Computed values

1. Lu(OH)3 in Cc: r2SCAN average volume per atom 9.5 A^3/atom
2. O3-type potassium chromite: r2SCAN average volume per atom 11.9 A^3/atom [experimental value: volume 11.97 Å³/atom (diffraction)]
3. PrAgS₂ in No. 113: r2SCAN average volume per atom 24.4 A^3/atom
4. Cs₃Ag₃Bi₂ in No. 166: PBE average volume per atom 40.6 A^3/atom
5. HgAu2SeS in P31: r2SCAN+rVV10 average volume per atom 25.2 A^3/atom
6. Cs₂CaMnF₆ in No. 123: r2SCAN+U average volume per atom 17.4 A^3/atom
7. ScBeAl in No. 63: PBE average volume per atom 15.6 A^3/atom
8. Sc₂Cu in No. 140: PBE average volume per atom 20.3 A^3/atom
9. HfWO₅ in No. 129: HSE06 average volume per atom 14.9 A^3/atom
10. (C₃H₆O)(Br₂) in No. 15: r2SCAN+D4 average volume per atom 13.3 A^3/atom [experimental value: volume 14.02 Å³/atom (200 K, diffraction)]
11. KRuF₆ (potassium hexafluororuthenate(V)) in No. 166: r2SCAN average volume per atom 14.9 A^3/atom
12. MgFeCo₂ in No. 225: r2SCAN average volume per atom 12.2 A^3/atom
13. Nd₂FeAlO₆ in No. 14: r2SCAN+U average volume per atom 11.3 A^3/atom
14. LiV2HO2 in P-3m1: r2SCAN average volume per atom 7.9 A^3/atom
15. LaB3O6 in P63: r2SCAN average volume per atom 9.1 A^3/atom [experimental value: LaB3O6 (C2/c): volume 10.60 Å³/atom (diffraction)]
16. KBaHgBi in No. 129: r2SCAN average volume per atom 38.1 A^3/atom